According to r2SCAN, Li2CaLuF8 (space group I-4) has an average volume per atom of 11.8 Å^3/atom.

According to r2SCAN, La3Ga4Al7 (space group C2/m) has an average volume per atom of 20.5 Å^3/atom.

At the r2SCAN level, Hf2CuGe (space group P21/m) shows an average volume per atom of 17.6 Å^3/atom.

At the r²SCAN+rVV10 level, CoPtSb6 (space group C2/m) shows an average volume per atom of 24.7 Å^3/atom.

At the r²SCAN+rVV10 level, Na(NH3)2NH2 (space group C2221) shows an average volume per atom of 7.8 Å^3/atom.

According to r2SCAN, Ca2BiTaO6 (space group R-3) has an average volume per atom of 14.1 Å^3/atom.

According to r²SCAN+rVV10, KNpH2Cl8 (space group P-1) has an average volume per atom of 25.5 Å^3/atom.

According to r2SCAN, CoPd7 (space group Fm-3m) has an average volume per atom of 14.6 Å^3/atom.

At the r2SCAN level, AgPtBr2F4 (space group C2/m) shows an average volume per atom of 17.9 Å^3/atom.

According to r2SCAN, LiCa2Rh2 (space group Immm) has an average volume per atom of 20.5 Å^3/atom.

At the r²SCAN+rVV10 level, Ba2MnInTe5 (space group Cmc21) shows an average volume per atom of 35.0 Å^3/atom.

According to r²SCAN+rVV10, NaCdInBr4 (space group P21/m) has an average volume per atom of 31.5 Å^3/atom.

According to r²SCAN+U+rVV10, NaLiMoBr6 (space group P-31c) has an average volume per atom of 27.2 Å^3/atom.

At the r2SCAN level, CrRuRh2 (space group I4/mmm) shows an average volume per atom of 13.6 Å^3/atom.

Measurements on Eu3Ga2 (C2/c) find a volume of 30.24 Å³/atom (diffraction). According to r2SCAN, Eu3Ga2 (space group C2/c) has an average volume per atom of 28.5 Å^3/atom.

According to r2SCAN, Ti2Mn4Ge3C3 (space group C2/c) has an average volume per atom of 12.2 Å^3/atom.